Simulation summary

Crystal  Space group  measured  Method  Volume [Å³/atom]
KC$_{4}$N$_{3}$  R3m  -  r²SCAN+rVV10  12.2
infinite-layer SrCuO$_{2}$  -  -  DFT-PBE  13.6
BaC$_{6}$  P6$_{3}$/mmc  -  DFT (r2SCAN)  12.2
KBF$_{4}$  P$\bar{3}$m1  KBF4 (Pnma): volume 13.97 Å³/atom (diffraction)  r²SCAN+rVV10  15.7
Ag$_{2}$SnTe$_{3}$  Cmc2$_{1}$  -  hybrid DFT (HSE06)  33.9
K2PtBr4  P4/mmm  -  HSE06+D3  31.6
Cs$_{4}$BSe$_{2}$I$_{3}$  C2/m  -  DFT (r2SCAN)  44.2
Mn$_{3}$CrS$_{3}$Cl$_{3}$  C2/m  -  DFT-PBE  21.3